NiFe (C2/m), (100) surface, 16.5 Å film by revPBE (remark: doubtful: it includes the strain energy of another functional's geometry) -> surface energy σ 1.7 J m-2
GeSi3 (P3m1), neutral Ge vacancy, under -1.5% of biaxial strain in the (0001) plane, 36-atom cell by DFT (PBE) -> mean outward displacement of first-shell atoms from the defect site -0.350 Å, largest host-atom relaxation distance 0.434 Å
alpha-CTa2 (P-3m1, trigonal), neutral C interstitial, 27-atom simulation cell, -1.5% equibiaxial strain parallel to (0001) by DFT (PBEsol) -> largest host-atom relaxation distance 0.149 Å
AlBNP (P3m1, trigonal), Zn replacing Al, on 1 of 9 sublattice sites by PBE+D3(BJ) -> maximum spin magnetic moment on a single atom 0.166 μB
CaLi2O4Si (I-42m, tetragonal), (100) slab, film thickness 10.0 Å by DFT (r2SCAN) -> conduction band minimum below the vacuum level 2.7 eV
Ag3Cu3Sn2 (Pmm2, orthorhombic), In replacing Sn (site 1 of 2), 25% In substitution by DFT (PBEsol) -> DOS near EF (about ±0.4 eV) 0.276 states/eV per atom
fcc Pt by EAM (force field) -> polycrystalline shear modulus in the Voigt-Reuss-Hill approximation 62.12 GPa, Young's modulus (Voigt–Reuss–Hill average) 173.6 GPa, C11 341.8 GPa, C12 250.0 GPa, C44 76.07 GPa, Poisson's ratio νH in the Hill approximation 0.397; vs experiment: shear modulus = 60.9 GPa (fcc, 298 K, annealed), Young's modulus = 173 GPa (fcc, 293 K), C11 = 346.7 GPa (fcc, 298 K), C12 = 250.7 GPa (cubic, single crystal), C44 = 76.5 GPa (single crystal, 300 K), Poisson's ratio = 0.39 (fcc, 293 K)
HfO8TaW2 (P-1, triclinic) by DFT (PBEsol) -> E_f -2.5 eV/atom
Pb4S4SeSn (I4mm, tetragonal), (100) slab, film thickness 8.5 Å by DFT (PBE) -> conduction band minimum below the vacuum level 3.4 eV
Si3CGe2 (Cm) by GFN1-xTB (tight binding) -> DOS near EF (about ±0.4 eV) 0.074 states/eV per atom
hexagonal-diamond Ge (P6_3/mmc, hexagonal), (11-20) slab, 12.2 Å layer with hydrogen surface passivation by DFT (PBE) -> calculated band gap 0.9 eV
bcc Au by TPSS -> average volume per atom 18 A^3/atom; vs experiment: Au (Fm-3m): volume = 16.88 Å³/atom (293 K, diffraction)
AuNiSn8 (C222, orthorhombic) by DFT (PBE) -> DOS near EF (about ±0.2 eV) 0.424 states/eV per atom
B20 NiSi, Cu replacing Ni, 25% Cu substitution by rSCAN -> DOS near EF (about ±0.4 eV) 0.393 states/eV per atom
FeB-type SiTi (Pnma, orthorhombic), (010) slab, film thickness 10.9 Å by DFT (PBEsol) -> mean NN distance 2.443 Å, film thickness measured between the outermost atomic centers 9.244 Å, minimum nearest-neighbour distance 2.360 Å
HfN4Zr2 (I-42d, tetragonal) by DFT (PBEsol) -> average volume per atom 15 A^3/atom
HfO4Sn (Cmmm, orthorhombic), (010) slab, film thickness 13.7 Å by DFT (PBE) -> ionization energy 7.3 eV
MgO3Si (C2/m, monoclinic), (100) slab, film thickness 12.6 Å by HSE06@PBE -> conduction band minimum below the vacuum level 2.8 eV
tetragonal C2La, (001) slab, film thickness 13.1 Å by DFT (PBE) -> mean NN distance 1.719 Å, film thickness measured between the outermost atomic centers 11.10 Å, minimum nearest-neighbour distance 1.290 Å
As4Ga7Sb3 (R3, rhombohedral), Se replacing As (site 2 of 2), on 1 of 8 sublattice sites by DFT (PBE) -> calculated E_gap (HOMO-LUMO) 0.000 eV
cubic GaP, (110) slab, film thickness 15.6 Å by HSE06@PBE -> calculated band gap 1.8 eV; vs experiment: bulk GaP (zincblende, F-43m): band gap = 2.35 eV (0 K)
GaAlN2 (P3m1), (11-20) surface, 6.3 Å film by PBE0@PBE -> ionization energy 7.1 eV
Ni3Sn2Bi2 (C2/m), (110) surface, 7.7 Å film by DFT (PBEsol) -> mean NN distance 2.552 Å, film thickness measured between the outermost atomic centers 6.629 Å, minimum nearest-neighbour distance 2.525 Å
B11 AgTi, (100) slab, film thickness 8.6 Å by EAM (force field) -> surface energy σ 1.3 J m-2
anatase-type ZrO2 (I41/amd), La substituting for Zr, 1 in 18 by r2SCAN+D3(BJ)-ATM (remark: doubtful: it includes the strain energy of another functional's geometry) -> ΔE_sub 4.2 eV
Ag3BiIn2O6 (C2/m, monoclinic), (010) slab, film thickness 10.2 Å by DFT (PBEsol) -> surface energy σ 0.8 J m-2
β-As2BaZn2, neutral vacant Zn site, 25-atom simulation cell, with respect to the elemental phases by PET-MAD-S 1.6 (machine-learned potential) -> defect formation energy 1.7 eV
Al3C3Sc (P6_3/mmc, hexagonal), neutral vacant Al site (4-fold site), calculated in a cell of 42 atoms by DFT (PBEsol) (remark: doubtful: the moment doesn't fit the electron count, so bands are partly filled on this k-mesh) -> calculated largest gap near EF 0.334 eV, calculated E_gap (HOMO-LUMO) 0.000 eV
β-F2Sn, (001) slab, film thickness 8.2 Å by HSEsol -> ionization energy 6.5 eV
NiAg3 (P4/mmm), (110) surface, 8.0 Å film by DFT (LDA) (remark: doubtful) -> DOS near EF (about ±0.2 eV) 0.614 states/eV per atom
Heusler Ag2LiSn (Fm-3m, cubic) by DFT (r2SCAN) -> DOS near EF (about ±0.4 eV) 0.239 states/eV per atom
A-La2O3, neutral La interstitial, 30-atom cell, La-rich growth conditions by DFT (PBEsol) -> defect formation energy 4.7 eV